WMoSe3Te (P3m1) / rev-vdW-DF2 / energy of formation: -0.48 eV per atom
Ag1 Al4 (#187) / SevenNet-l3i5 (machine-learned potential) / energy of formation: -0.01 eV per atom
HoFeGe (Pnma) / DFT (PBE) / energy of formation: -0.51 eV per atom
Co1 Ni2 Ru1 Si8 (#99) / DFT (PBE) / energy of formation: -0.39 eV per atom
ordered Hf₀.₂₅Zr₀.₇₅Se₂ (#21) / DFT (PBE) / energy of formation: -1.21 eV per atom
ordered CdSe₀.₅Te₀.₅ (#187) / MACE-MPA-0 (machine-learned potential) / energy of formation: -0.36 eV per atom
Ho2Ni3Ge2 (Pmma) / DFT (PBE) / energy of formation: -0.65 eV per atom
Br1 Sb1 Tl2 (#187) / rev-vdW-DF2 / energy of formation: -0.29 eV per atom
Nb1 Se4 W1 (#65) / DFT-LDA (remark: doubtful: it includes the strain energy of another functional's geometry) / energy of formation: -0.35 eV per atom
ordered LiScSi₀.₅Ge₁.₅O₆ (#1) / MACE-MPA-0 (machine-learned potential) / energy of formation: -2.56 eV per atom
Bi1 O3 Sc1 (#155) / DFT (PBEsol) / energy of formation: -2.38 eV per atom
NaCaI3 (Pnma) / DFT (PBEsol) / energy of formation: -1.62 eV per atom
AlBiO4 (P3221) / SevenNet-l3i5 (machine-learned potential) / energy of formation: -1.47 eV per atom
Ge1 Ni1 Sn1 Ti5 (#38) / BLYP (remark: doubtful: it includes the strain energy of another functional's geometry) / energy of formation: -0.21 eV per atom
Ag2MnCrF7 (Imma) / PBE+U / energy of formation: -2.38 eV per atom
zinc-blende MgSe (F-43m) / DFT (PBE) / energy of formation: -1.25 eV per atom [measured: MgSe (Fm-3m): formation enthalpy = -293 kJ/mol (powder, tabulated experimental enthalpy)]
Cd1 Fe1 O7 Ta2 (#46) / PBE+U / energy of formation: -2.65 eV per atom
Ga6 S1 Se5 (#8) / PET-OMat-S+D3(BJ) (machine-learned potential) / energy of formation: -0.58 eV per atom
Ge4 Mo3 Si4 V1 (#44) / SevenNet-0 (machine-learned potential) / energy of formation: -0.34 eV per atom
La2TiRuO6 (P4/mmm) / DFT (PBEsol) / energy of formation: -2.77 eV per atom
Hf2 K1 La1 Se6 (#123) / PET-OMat-S (machine-learned potential) / energy of formation: -1.35 eV per atom
ordered InTe₀.₂₅Se₀.₅S₀.₂₅ (#160) / DFT-LDA / energy of formation: -0.43 eV per atom
C5 Ge2 Si4 Sn3 (#8) / PET-OMat-S (machine-learned potential) / energy of formation: 0.39 eV per atom
C1 N2 Nb2 Zr1 (#156) / DFT (r2SCAN) / energy of formation: -1.20 eV per atom
Fe1 Li1 O4 P1 (#62) / rev-vdW-DF2 (remark: not the ground state; doubtful: it includes the strain energy of another functional's geometry) / energy of formation: -2.07 eV per atom [measured: formation enthalpy = -1616 kJ/mol (high-temperature drop calorimetry)]
ordered Hf₀.₅Ti₀.₅GeO₄ (#25) / DFT (PBE) (remark: doubtful: it includes the strain energy of another functional's geometry) / energy of formation: -2.24 eV per atom
Al1 O6 Y3 (#148) / LAK (remark: doubtful: it includes the strain energy of another functional's geometry) / energy of formation: -3.61 eV per atom
O6 Sc3 Ti1 (#189) / WC / energy of formation: -3.30 eV per atom
ordered Sr₀.₅Ca₀.₅HfO₃ (#123) / DFT-LDA (remark: doubtful: it includes the strain energy of another functional's geometry) / energy of formation: -3.83 eV per atom
ordered GeS₀.₅Se₀.₅ (#123) / DFT-LDA / energy of formation: -0.33 eV per atom
Mn1 Pd9 Pt2 (#164) / SevenNet-l3i5 (machine-learned potential) / energy of formation: -0.09 eV per atom
ordered Sn₀.₇₅Ge₀.₂₅Se (#74) / WC (remark: doubtful: it includes the strain energy of another functional's geometry) / energy of formation: -0.35 eV per atom